Simulation summary

PBEsol run on Ce2IrRh5B2 (I4/mmm) finished: spin polarisation near the Fermi level = 17.56 %, largest spin moment on one atom = 0.067 μB
r2SCAN run on tetragonal Ce₂Ir₃PdSi₄ (P-4m2), at 5 GPa finished: spin polarisation near the Fermi level = 29.30 %, largest spin moment on one atom = 0.635 μB
HSE06 run on hexagonal MoCo₃B₂ (P6/mmm), on the lattice of NbCo3B2 finished: spin polarisation near the Fermi level = -22.68 %, largest spin moment on one atom = 1.472 μB
mBEEF run on hexagonal WRe₂S₄Se₂ (P-6m2) (remark: doubtful) finished: spin polarisation near the Fermi level = 23.71 %, largest spin moment on one atom = 0.447 μB
optB88-vdW run on tetragonal CaCrO₂ (P4/mmm) (remark: not the ground state; doubtful) finished: spin polarisation near the Fermi level = 75.14 %
r2SCAN run on tetragonal BaFe₂SnO₆ (P4/mmm) finished: spin polarisation near the Fermi level = 36.02 %, largest spin moment on one atom = 3.411 μB
MS-B86bl run on tetragonal Cu₄O₃ (I4₁/amd) finished: spin polarisation near the Fermi level = -0.65 %, largest spin moment on one atom = 0.598 μB; vs measured: ordered moment 0.46 μB (single crystal, for Cu, single-crystal neutron diffraction)
r2SCAN run on tetragonal EuNiGa₆ (P4/mmm) (remark: doubtful) finished: spin polarisation near the Fermi level = 24.36 %
SCAN run on tetragonal Co₂Sn₃ (P-4c2) (remark: doubtful) finished: spin polarisation near the Fermi level = -28.85 %, largest spin moment on one atom = 1.045 μB
r2SCAN run on hexagonal CoNiPt₂ (P-6m2) finished: spin polarisation near the Fermi level = -66.81 %, shear modulus (Hill average) = 83.71 GPa, Young's modulus (Hill average) = 223.9 GPa, elastic constant C11 = 362.8 GPa, elastic constant C12 = 181.6 GPa, elastic constant C13 = 155.1 GPa
MS1 run on tetragonal SrCu₃O₄ (P4/mmm) (remark: doubtful) finished: spin polarisation near the Fermi level = -0.66 %
PBEsol run on monoclinic MnFe₃Co₂ (Pm) finished: spin polarisation near the Fermi level = 14.09 %, largest spin moment on one atom = 2.471 μB
PBEsol run on monoclinic CePd₂Al₃In₅ (Cm), +1.5% biaxial strain in the (100) plane finished: spin polarisation near the Fermi level = 54.84 %, largest spin moment on one atom = 0.879 μB, energy relative to the unstrained cell = 3.904 meV/atom, mean in-plane stress, positive in tension = 1.921 GPa
HLE17 run on rhombohedral Sr₃Cr₂O₈ (R-3m) finished: spin polarisation near the Fermi level = 100 %, largest spin moment on one atom = 1.146 μB
HSE06 run on PuGe3 (Pm-3m) (remark: not the ground state) finished: spin polarisation near the Fermi level = 22.18 %, largest spin moment on one atom = 4.792 μB
r2SCAN-L run on monoclinic CuGaO₂ (Pm) finished: spin polarisation near the Fermi level = -15.40 %, largest spin moment on one atom = 0.126 μB
HSE06 run on C15 PuNi₂ (remark: doubtful) finished: spin polarisation near the Fermi level = 80.31 %, largest spin moment on one atom = 5.145 μB
HISS run on hexagonal Y₂TiPd₆ (P6/mmm) finished: spin polarisation near the Fermi level = 9.98 %
r2SCAN run on orthorhombic KMn₂F₇ (Cmmm) finished: spin polarisation near the Fermi level = 100 %, largest spin moment on one atom = 3.446 μB
WC run on cubic HfCo₂Sn (Pm-3m) finished: spin polarisation near the Fermi level = -25.06 %, largest spin moment on one atom = 0.705 μB
LDA run on orthorhombic Fe₂Mn₃Pt₂Ni (Pmm2) finished: spin polarisation near the Fermi level = -18.18 %, largest spin moment on one atom = 3.431 μB
r2SCAN run on cubic Rh₄Co₄Hg₄Al₃Ga (P-43m), at 3 GPa finished: spin polarisation near the Fermi level = -26.91 %, largest spin moment on one atom = 1.511 μB
PBEsol run on RhCo7 (Fm-3m) finished: spin polarisation near the Fermi level = -65.86 %, largest spin moment on one atom = 1.873 μB
r2SCAN run on cubic VAl₄ (Im-3m) finished: spin polarisation near the Fermi level = -90.27 %, shear modulus (Hill average) = 47.61 GPa, Young's modulus (Hill average) = 119.0 GPa, elastic constant C11 = 132.5 GPa, elastic constant C12 = 52.58 GPa, elastic constant C44 = 53.52 GPa